{"compound": "PdPt5Fe2", "space_group": "I4/mmm", "method": "DFT-PBEsol", "remark": "not the ground state", "bulk elastic modulus [GPa]": 246}
{"compound": "MgCd2HgTe4", "space_group": "P-42m", "system": "at 3 GPa", "method": "DFT (LDA)", "volume per atom [Å^3/atom]": 32}
{"compound": "cubic InMgF3", "space_group": "#221", "method": "TASK", "me* [mₑ]": 0.45}
{"compound": "tetragonal Al5PAs4", "space_group": "#82", "method": "DFT-r2SCAN", "directionally averaged hole effective mass (harmonic mean) [mₑ]": 0.288}
{"compound": "monoclinic Li2InGaSe2Te2", "space_group": "#5", "method": "DFT-r2SCAN", "average nearest-neighbor distance at the 4-coordinate Li site [Å]": 2.671}
{"compound": "monoclinic MgH4O2Cl2", "space_group": "#12", "method": "HSE06+BSE", "binding energy of the lowest zero-momentum exciton [eV]": 0.817, "excitation energy of the lowest-lying bright excitonic state [eV]": 5.998, "refractive index at 589 nm including excitonic effects": 1.714}
{"compound": "tetragonal Rb4TeSe", "space_group": "#123", "method": "DFT (LDA)", "calculated minimum direct band gap [eV]": 1.724}
{"compound": "rhombohedral CdTiO3 (cadmium titanate)", "space_group": "#161", "method": "DFT-PBEsol", "volume per atom [Å^3/atom]": 11, "expt.": "CdTiO3 (Pna21): volume 11.03 Å³/atom (diffraction)"}